First-principles data

SrPt3P in C2/m, Ba substituting for Sr, 1 in 6; r²SCAN (remark: doubtful: the cells may differ in a second way, such as a distortion that only some of them made, so their differences needn't come from the stated change); average DOS within approximately ±0.4 eV of the Fermi level: 0.326 states/eV per atom
RuB, (112̄0)-oriented slab, roughly 7 angstroms thick; MS1; average DOS within approximately ±0.2 eV of the Fermi level: 0.424 states/eV per atom
LaSi2TaO8 in I-4; MN12-SX; calculated max. energy gap near E_F: 4.896 eV; calculated E_gap (HOMO-LUMO): 4.896 eV
MoVC₂, (101̄0)-oriented slab, approximately 10 Å thick, with B on the outermost C sites; HSE; average DOS within approximately ±0.2 eV of the Fermi level: 0.401 states/eV per atom
SrCa₃Ge₂ in Pmc2₁, no. 26; HSE12s; calculated bandgap: 0.74 eV
CdZn2STe2 in I-4m2; PET-OMAD-S (machine-learned potential); VRH shear modulus G: 19.09 GPa; VRH Young's modulus: 51.07 GPa; elastic modulus C11: 86.77 GPa; elastic modulus C12: 26.43 GPa; elastic modulus C13: 43.44 GPa; elastic modulus C33: 70.93 GPa
Cu₃TaNbO₈ in P1, no. 1; SevenNet-0 (machine-learned potential) (remark: not the ground state); VRH shear modulus G: 35.27 GPa; VRH Young's modulus: 91.61 GPa; mixing enthalpy with respect to P1̄ Cu₃Nb₂O₈ and P1̄ Cu₃Ta₂O₈: 0.152 meV atom⁻¹; ν_VRH: 0.299; polycrystalline P-wave velocity: 4.449 km/s; S-wave velocity of the polycrystalline material: 2.384 km/s
Cs₂PtSSe in Imm2, no. 44, substitutional rubidium on the cesium site, dopant: Rb, 12.5%; HSE; lattice parameter a: 3.755 Å; unit-cell parameter b: 10.57 Å; c: 7.719 Å; doped-site bond distance d_avg, averaged over the 17 nearest neighbours: 3.943 Å; per-atom volume change ΔV/V_0: -1.031 %
Sr₃Ti₂SnO₉ in P3̄m1, no. 164; r2SCAN-L; calculated max. energy gap near E_F: 2.711 eV; calculated E_gap (HOMO-LUMO): 2.711 eV
NbRu2Al in Fm-3m, Li substituting for Nb, 1 in 8; r²SCAN; average DOS within approximately ±0.4 eV of the Fermi level: 0.410 states/eV per atom
Pd₇Au in Fm3̄m, no. 225; HSE; average DOS within approximately ±0.4 eV of the Fermi level: 1.132 states/eV per atom
Cu₃S₂Cl₂ in I2₁3, no. 199; r²SCAN; formation energy: -0.33 eV atom⁻¹
MnSbS₂Br in C2/m, no. 12; r²SCAN; lattice parameter a: 12.72 Å; unit-cell parameter b: 3.847 Å; c: 9.634 Å; interaxial angle β in the conventional cell: 91.63 °; vs experiment: a = 12.669, b = 3.851, c = 9.585 Å (diffraction, on the paper's own axes)
Ti2NbB4 in Immm; MACE-MPA-0 (machine-learned potential) (remark: without LO-TO splitting); highest-frequency Γ mode without LO–TO splitting: 763 cm-1
GeC in P3m1, P substituting for C (site 4 of 5), 1 in 15; r²SCAN; lattice parameter a: 3.271 Å; c: 13.38 Å; doped-site bond distance d_avg, averaged over the 4 nearest neighbours: 2.256 Å; per-atom volume change ΔV/V_0: 3.870 %
Hf₆MnZn₅ in Immm, no. 71, (001) surface, 6.8 Å thick film; r²SCAN; average nearest-neighbor distance: 2.733 Å; slab thickness d between the centres of the outermost atoms: 5.130 Å; shortest interatomic distance: 2.641 Å